DFT results

| formula | space group | system | functional | remark | result | measured |
|---|---|---|---|---|---|---|
| monoclinic Na3TiCl6 | P2_1/c | - | r²SCAN+U | the magnetic order is undecided | max. atomic moment 0.84 μB; magnetic polarization J 0.05 T; ferromagnetic stabilization energy relative to the lowest competing magnetic order 0.0 meV per magnetic atom | - |
| double perovskite Sr2LuBiO6 | - | - | GGA-PBE | - | computed lowest direct bandgap 1.99 eV | - |
| hexagonal NiMnS2 | P6_3mc | - | r²SCAN | - | mass density 4.78 g/cm^3; decomposition energy (negative if stable) 27 meV atom⁻¹; cohesive energy 4.22 eV per atom | - |
| trigonal ordered Zr1.5Ti1.5BS2 | P3m1 | - | r²SCAN | - | average volume per atom 15.4 Å3/atom | - |
| monoclinic Li2NiMn2O6 | C2/m | - | r²SCAN | - | mass density 4.54 g/cm^3; cohesive energy 4.84 eV per atom | - |
| KNa2AuO2 | Ibam | - | r²SCAN | - | net magnetization 0.00 μB/atom | - |
| orthorhombic CsAlBr4 | Pnma | - | PBEsol, harmonic | - | lowest Γ-point optical phonon frequency (PBEsol, negative if imaginary) -20 cm-1; GGA-PBEsol frequency of the top Gamma-point phonon excluding the LO shift 428 cm-1; lowest cell-doubling zone-boundary phonon frequency from PBEsol (imaginary frequencies given as negative) -17 cm-1; largest imaginary phonon frequency from PBEsol (shown as negative, 0 if none) -20 cm-1; maximum phonon frequency (PBEsol) 434 cm-1 | - |
| orthorhombic KMoSe2 | Cmmm | - | r²SCAN | - | computed band gap 0.00 eV | - |
| Gd2Pd2O5 | P42/m | - | r²SCAN | - | max. atomic moment 6.85 μB; magnetic polarization J 0.00 T; ferromagnetic stabilization energy relative to the lowest competing magnetic order -2 meV per magnetic atom | - |
| monoclinic MoO3 | P2_1/c | - | r²SCAN+rVV10 | - | mass density 4.73 g/cm^3; decomposition energy (negative if stable) -44 meV atom⁻¹; cohesive energy 5.73 eV per atom | MoO3 (molybdite, orthorhombic, Pnma): density = 4.692 g/cm³ (294 K); MoO3 (rhombic, Pnma): cohesive energy = 5.5367 eV per atom (0 K) |
| rhombohedral Bi2O3 | R-3c | - | HSE | - | computed lowest direct bandgap 3.63 eV | Bi2O3 (β, tetragonal, P-421c): band gap = 2.58 eV |
| rhombohedral LiDyS2 | R-3m | - | vdW-DF3-opt2 | - | formation enthalpy -1.96 eV per atom | - |
| hexagonal CsVF3 | P6_3/mmc | double counting: following, kelvin: 600 | PBEsol+DMFT at 600 K, paramagnetic | - | paramagnetic DMFT band gap 3.5 eV; largest persistent on-site moment along one axis in the paramagnetic DMFT solution 2.9 μB; largest equal-time local moment along one axis in DMFT 2.98 μB | - |
| defect chalcopyrite MgGa2Se4 | - | - | HSE | - | computed band gap 2.97 eV | band gap = 2.96 eV (defect chalcopyrite-like, tetragonal, powder, 300 K, UV-Vis-NIR diffuse reflectance) |
| K4(CO3)(O2) | P21 | - | GGA-PBEsol | - | formation enthalpy -1.52 eV per atom | - |
| LaMgSn | Pnma | - | r²SCAN | - | average volume per atom 28.4 Å3/atom | - |